DFT results

crystal & space group & method & cell volume per atom [Å³ per atom] & lab value \\
\hline
Ba₂PdPH & P2₁/m & PET-OMAD-S (machine-learned potential) & 24.8 & - \\
CdZn3Se2Te2 & P3m1 & SevenNet-0 (machine-learned potential) & 28.1 & - \\
La₆Pt₄CuAuIn₆ & P-62m & PET-MAD-S 1.6 (machine-learned potential) & 24.0 & - \\
Y₂AuCuSi₂ & P-6m2 & DFT-r2SCAN & 19.7 & - \\
In3Al2B3P8 & P222 & DFT-r2SCAN & 18.5 & - \\
Cs₃TaO₄ & I-42m & DFT-HSE06 & 27.9 & - \\
Cr₄Al₅ & I4/mmm & vdW-DF2 & 14.0 & - \\
LaSc₃Lu₄S₁₂ & Pm & DFT-r2SCAN & 22.2 & - \\
Ba₃FeTa₂O₉ & P-3m1 & SevenNet-l3i5 (machine-learned potential) & 14.3 & - \\
Np₂Rh₂In & P4/mbm & DFT-r2SCAN & 21.2 & - \\
Ti₄Nb₃ & I4/mmm & r2SCAN+D3(BJ) & 17.1 & - \\
L12 PtNi₃ & - & DFT-r2SCAN & 11.9 & - \\
Mg₂InPN₄ & Pmn2₁ & PET-OMat-S (machine-learned potential) & 12.2 & - \\
K₂O & P4₂/mnm & SevenNet-0+D3(BJ) (machine-learned potential) & 25.6 & K2O (Fm-3m): volume = 22.22 Å³/atom (diffraction) \\
delafossite YCuO2 & R-3m & PET-MAD-S 1.6 (machine-learned potential) & 15.3 & - \\
Zr6Sc2Si & Immm & DFT-HSE06 & 21.9 & - \\
BaSrPt & F-43m & SevenNet-l3i5+D3(BJ) (machine-learned potential) & 35.2 & - \\
TiTa₅NiPt & Pmm2 & HSE12s & 16.4 & - \\
Au₅CuBi₄ & I4 & MACE-MPA-0 (machine-learned potential) & 23.3 & - \\
ScPdCu₂Ni₂ & Imm2 & DFT-r2SCAN & 13.0 & - \\
Pt₃Li & R-3m & MACE-MPA-0 (machine-learned potential) & 14.4 & - \\
Ba₂CN₂BrI & P1 & DFT-r2SCAN & 29.2 & - \\
HfN & P63/mmc & DFT-r2SCAN & 11.5 & HfN (Fm-3m): volume = 11.53 Å³/atom (diffraction) \\
ordered CaPbTe₁.₅S₀.₅ & I4/mmm & DFT-HSE06 & 31.7 & - \\